compound	space group	case	functional	remark	result	observed
LaIr2GeSi (100)	I4mm, tetragonal	4.1 Å film	r²SCAN+SOC	doubtful	workfunction 4.1 eV	-
CsBH4	F-43m	(110) surface, 12.8 Å film	DFT-LDA	-	surface formation energy 0.3 J/m2	-
L12 TiIr3	Pm-3m, cubic	-	PET-MAD-S 1.6 (machine-learned potential)	-	volume per atom 14 Å^3/atom	volume 14.21 Å³/atom (diffraction)
LaPtAlSi2 (100)	I4mm, tetragonal	8.7 Å film	r²SCAN+SOC	-	surface formation energy 1.1 J/m2	-
Fe3CoAl4	P4/mmm	-	BEEF-vdW	-	average DOS within approximately ±0.4 eV of the Fermi level 0.934 states/eV per atom; spin polarisation near the Fermi level -54.62 %; maximum site-projected spin moment 0.735 Bohr magnetons	-
InGaAlN3	Pmm2, orthorhombic	-	GGA-PBEsol	-	volume per atom 12 Å^3/atom	-
sulvanite-type copper vanadium telluride	-	substitutional Ti on the vanadium site, 1 in 4	HSE	doubtful: it includes the strain energy of another functional's geometry	energy of substitution -0.7 eV	-
MnCoCdSi	P4mm, tetragonal	-	GGA-PBEsol	-	average DOS within approximately ±0.2 eV of the Fermi level 0.386 states/eV per atom; Fermi-surface average of v_F 4.241 10⁵ m/s; spin polarisation near the Fermi level 1.98 %; maximum site-projected spin moment 2.351 Bohr magnetons; G_Hill 78.83 GPa; Young's modulus (Voigt–Reuss–Hill average) 202.1 GPa	-
SrLa4Pt4	-	film, in (100) orientation,, about 10 Å thick (on the ordered crystal's own axes), with Sc for the outermost La	v2-sregTM	-	average DOS within approximately ±0.2 eV of the Fermi level 0.725 states/eV per atom	-
Fe11Si5	Pm-3m	Pb substituting for Fe (next to 8 Fe), 1 in 22	GGA-PBEsol	-	average DOS within approximately ±0.4 eV of the Fermi level 0.732 states/eV per atom; spin polarisation near the Fermi level 33.56 %; net μ_spin per cell 20.26 Bohr magnetons; maximum site-projected spin moment 2.610 Bohr magnetons	-
BaMg3La2 (101)	P4/mmm, tetragonal	11.4 Å film	BLYP	-	calculated E_gap 0.0 eV	-
La2Ni3IrGe4	P-4m2, tetragonal	substitutional Mn on the Ni site (5-fold site), 1 in 12	GGA-PBEsol	-	length of lattice vector a 4.157 Å; length of lattice vector c 9.889 Å; avg. dopant–NN distance (5 neighbors) 2.442 Å; relative change in volume per atom 0.545 %	-
Cs2SrMnBr6	P-3m1, trigonal	neutral missing Br atom, 30-atom cell	r²SCAN	doubtful: the run may have ended in a false, metastable or unconverged electronic or spin state	net μ_spin per cell 14 Bohr magnetons; maximum site-projected spin moment 4.452 Bohr magnetons	-
Ca2PbBr6	-	neutral missing Br atom (next to 1 Ca and 2 Pb) in a sheet, 27-atom cell	GAM	-	net μ_spin per cell 0.998 Bohr magnetons; maximum site-projected spin moment 0.151 Bohr magnetons	-
SnCd4SeTe4	Fmmm, orthorhombic	-	BLYP	-	calculated E_gap 0.0 eV	-
Cs2NaAlF6	Fm-3m, cubic	substitutional S on the F site, 1 in 24	PBE0-1/3	-	net μ_spin per cell 1 Bohr magnetons; maximum site-projected spin moment 0.553 Bohr magnetons	-
ordered Ge2.5Si1.5C (100)	Imm2, orthorhombic	5.4 Å film	HSE	doubtful: it includes the strain energy of another functional's geometry	surface formation energy 1.2 J/m2	-
Ag7Cu	P4/mmm, tetragonal	-	GGA-PBEsol	-	B_0 123 GPa	-
InGaAl2N4	C2/m	-	DFT-LDA	-	calculated widest DOS gap near the Fermi level E_F 1.913 eV; calculated highest occupied to lowest unoccupied eigenvalue gap 1.913 eV	-
MnC2N2S2	P-1, triclinic	neutral missing S atom, 28-atom cell	r²SCAN+rVV10	-	net μ_spin per cell 0.000 Bohr magnetons; maximum site-projected spin moment 4.434 Bohr magnetons	-
ordered Rb0.5K0.5BiO2 (100)	C2, monoclinic	9.8 Å film	HISS+SOC	-	ionisation energy 6.1 eV	-
BaPdZnSb2 (110)	P4/nmm, tetragonal	9.5 Å film	HSE03+SOC	-	calculated E_gap 0.0 eV	-
CaCrMoO6	Cm	-	BLYP	-	average DOS within approximately ±0.4 eV of the Fermi level 0.315 states/eV per atom; spin polarisation near the Fermi level 73.52 %; maximum site-projected spin moment 1.473 Bohr magnetons	-
Cu2RhSe4	P2/m, monoclinic	substitutional P on the Se site (next to 2 Cu and 2 Rh), 1 in 16	GAM	-	energy of substitution 0.7 eV	-
cadmium chloride (CdCl2)	Fdd2, orthorhombic	-	r²SCAN	-	m_e* 0.45 m0	-
SrGaSi	I4_1md, tetragonal	-	r²SCAN+SOC	-	average DOS within approximately ±0.4 eV of the Fermi level 0.396 states/eV per atom	-
BaFeSi3	I4mm, tetragonal	neutral missing Fe atom, 25-atom cell, from the pure elements	TM	doubtful: it includes the strain energy of another functional's geometry	defect formation enthalpy ΔH_f -0.3 eV	-
alpha-Sn	Fd-3m	-	HSE	-	average DOS within approximately ±0.4 eV of the Fermi level 0.038 states/eV per atom	-
RbIn4I5	-	film, in (100) orientation,, about 11 Å thick ({310} on the underlying cubic axes)	r²SCAN	-	calculated minimum direct band gap 2.305 eV	-
TiMoCN	P6_3mc, hexagonal	-	DFT-LDA	-	average DOS within approximately ±0.4 eV of the Fermi level 0.745 states/eV per atom; maximum site-projected spin moment 0.001 Bohr magnetons	-
beryllium hydride (BeH2)	I-42d, tetragonal	neutral missing H atom, 48-atom cell, Be-rich	HSE	doubtful: it includes the strain energy of another functional's geometry	defect formation enthalpy ΔH_f 1.7 eV	-
Rb10CuAuO4Te2	I4/mmm, tetragonal	-	BEEF-vdW	-	formation energy -1.1 eV atom⁻¹	-